formula; space group; experimental value; method; remark; result
hcp Tc; P6_3/mmc; a = 2.75, c = 4.4 Å (hcp, 298 K); GGA-PBEsol; -; "a-axis length 2.724 Å; unit cell dimension c 4.358 Å"
rock-salt SrSe; -; -; OFR2; -; "elastic stiffness coefficient c33 110 GPa; elastic stiffness coefficient c44 22.7 GPa; elastic stiffness coefficient c66 22.7 GPa"
titanium oxide Ti4O7; P-1; -; GGA-PBE; -; spin moment per Ti atom 0.29 μB
orthorhombic K3SbS4; -; -; r2SCANh; -; calculated band-gap energy 3.40 eV
PbB4O7; Pmn2_1; a = 10.86, b = 4.463, c = 4.251 Å (293 K, diffraction, on the paper's own axes); HSE06+D3; -; "a-axis length 10.782 Å; unit-cell edge length b 4.428 Å; unit cell dimension c 4.219 Å"
L21 GaMnRu2; -; -; rev-vdW-DF2; -; average volume per atom 13.2 Å³ per atom
orthorhombic MnTbO3; -; smallest direct gap = 1.7 eV (single crystal, 295 K, ellipsometry); GGA-PBEsol; 4f levels left out; calculated band-gap energy 0.42 eV
zinc-blende GaAs; F-43m; C44 = 59.4 GPa (zinc blende); r2SCANh; -; "elastic stiffness coefficient c33 122 GPa; elastic stiffness coefficient c44 63.2 GPa; elastic stiffness coefficient c66 63.2 GPa"
niningerite (MgS); -; zone-centre TO phonon = 237 cm⁻¹ (NaCl type); SCAN; -; TO(Γ) frequency 239 cm-1
chalcostibite CuSbS2; Pnma; formation enthalpy = -126.9 kJ/mol (powder, 298 K, EMF with a Cu+ solid electrolyte); rVV10; -; formation energy -0.29 eV per atom
211 MAX phase AlNb2C; -; -; HSEsol; -; formation energy -0.68 eV per atom
β-FeSi2; -; formation enthalpy = -81.17 kJ/mol (beta-lebanite); LDA; -; formation energy -0.56 eV per atom
β-AgI; -; formation enthalpy = -14.91 kcal/mol (iodargyrite, 298 K); revPBE+D3; -; formation energy -0.07 eV per atom
cubic SrF2; Fm-3m; formation enthalpy = -1214.6 kJ/mol (298 K); RPBE; -; formation energy -3.81 eV per atom
strontium gold silicide SrAuSi3; I4mm; -; AM05; -; formation energy -0.44 eV per atom
cerium rhodium arsenide CeRhAs; Pnma; -; MS2; -; "elastic stiffness coefficient c33 230 GPa; elastic stiffness coefficient c44 57.7 GPa; elastic stiffness coefficient c66 47.9 GPa"